First-principles data

DFT (LDA) run on ZrNiP (space group P-6m2) finished: density of states within about 0.2 eV of the Fermi energy = 0.596 states/eV per atom, mean magnitude of the group velocity on the Fermi surface = 3.981 10⁵ m/s
r2SCAN+D3(BJ) run on Ca3SiO (space group Imma), (001) biaxial strain, ε = -2% finished: atomic volume = 19.8 Å³/atom; vs expt.: unstrained Ca3SiO (Pnma): volume 20.98 Å³/atom (diffraction)
DFT (r2SCAN) run on BaN6 (space group Fddd) finished: unit-cell parameter a = 6.359 Å, b lattice parameter = 12.17 Å, c-axis lattice parameter = 12.47 Å, ρ_calc = 3.047 g/cm³, avg. NN distance rNN = 1.412 Å, average distance d_avg from Ba to the 8 nearest atoms = 2.864 Å; vs expt.: BaN6 (P21/m): density 3.22 g/cm³
rSCAN run on ZrCdZn2 (space group F-43m) finished: density of states within about 0.2 eV of the Fermi energy = 0.364 states/eV per atom, mean magnitude of the group velocity on the Fermi surface = 5.123 10⁵ m/s
DFT (LDA) run on Ag2InBO4 (space group I-4) (remark: doubtful: it includes the strain energy of another functional's geometry) finished: formation energy = -1.41 eV per atom
B3PW91 run on Zn2GeTe4 (space group I-42m), +0.75% uniaxial strain along [100] finished: computed direct band gap = 2.126 eV
hybrid DFT (HSE06) run on Y3AgGa2 (space group P4/mmm) finished: computed band gap = 0.00 eV
DFT (LDA) run on Sc6TaNbO2 (space group Fm-3m) finished: atomic volume = 16.1 Å³/atom
PET-OMat-S (machine-learned potential) run on Sc2MoSi5 (space group I4mm) (remark: without LO-TO splitting) finished: ω_max(Γ) = 366 1/cm
r2SCAN+rVV10 run on BaCrNiAs2 (space group I-4m2), (100) biaxial strain, ε = +3.6% (remark: doubtful) finished: atomic volume = 21.8 Å³/atom
B3LYP run on Ca3SeC3 (space group P-6m2) finished: computed band gap = 2.43 eV
hybrid DFT (HSE06) run on Cs2AgRhCl6 (space group Fm-3m) finished: computed band gap = 2.13 eV
DFT (r2SCAN) run on ordered Ga0.4Al0.6P (space group C2) finished: mean P-site bond distance (CN = 4) = 2.366 Å
rVV10 run on SiC2O4 (space group C2/c) finished: formation energy = -1.21 eV per atom
DFT (r2SCAN) run on KRhSe2 (space group R3m) finished: computed direct band gap = 1.217 eV
DFT (LDA) run on Ga2AlN3 (space group I-4m2), -2.25% biaxial strain in the (110) plane, other dimensions held finished: total energy per atom referenced to zero strain = 17.78 meV per atom, average in-plane normal stress (+ tensile, − compressive) = -11.64 GPa
DFT (r2SCAN) run on Be3HgTe4 (space group P-43m) (remark: doubtful) finished: total (electronic + ionic) dielectric constant = 10.9
DFT-PBEsol run on Zr2Fe2Al (space group Immm), uniaxially strained by +1.5% along [100] finished: atomic volume = 15.8 Å³/atom
r2SCAN+SOC run on CaYPt4In2 (space group P-6m2) finished: formation energy = -0.91 eV per atom
r2SCAN+D3(BJ) run on HfSn3S6Te2 (space group P3m1) finished: ρ_calc = 5.447 g/cm³, avg. NN distance rNN = 2.630 Å, unit-cell parameter a = 3.741 Å, c-axis lattice parameter = 24.70 Å, mean Hf-site bond distance (CN = 3) = 2.523 Å
rVV10 run on PdTeO3 (space group P21/m), +1% biaxial strain in the (001) plane finished: min. optical phonon freq. at Γ (imag. as negative) = 86.49 1/cm
HSE03+SOC run on K5AuO2Se (space group P4/mmm), keeping the K5AuO2Te lattice finished: min. optical phonon freq. at Γ (imag. as negative) = 52.14 1/cm
hybrid DFT (HSE06) run on BaCuZnAs2 (space group I-4m2) (remark: doubtful: it includes the strain energy of another functional's geometry) finished: formation energy = -0.66 eV per atom
DFT-PBEsol run on ZrPd2Ga (space group Fm-3m) finished: formation energy = -0.75 eV per atom
DFT-PBEsol run on V2In (space group I4/mmm), +3% uniaxial strain along [001], other dimensions held finished: phonon-limited in-plane resistivity ρab at 300 K = 12.48 μΩ-cm, 300 K lattice-scattering resistivity along c = 85.33 μΩ-cm, electron-phonon coupling constant λ = 0.271, electron mean free path at 300 K = 7.177 nm
TPSS run on ZrTa2NbB4 (space group Pmm2) finished: computed band gap = 0.00 eV
hybrid DFT (HSE06) run on Zn2Sn2As3Sb (space group C2), (001) biaxial strain, ε = -2.4% finished: atomic volume = 26.1 Å³/atom
DFT (r2SCAN) run on Fe2GaV (space group Fm-3m) finished: highest phonon frequency at q = 0 for the cell used in the calculation = 322.8 1/cm
HLE17 run on CuAgB2S4 (space group I-4), +2.4% biaxial (100) strain at constant perpendicular cell length finished: computed band gap = 3.12 eV
hybrid DFT (HSE06) run on GdKO2 (space group R-3m) finished: atomic volume = 19.6 Å³/atom
DFT (r2SCAN) run on Fr4Au4Se3S (space group Imm2), at 4.5 GPa (remark: without LO-TO splitting) finished: ω_max(Γ) = 343 1/cm
TPSSh run on Li2B2STe2Se (space group C2) finished: computed direct band gap = 2.169 eV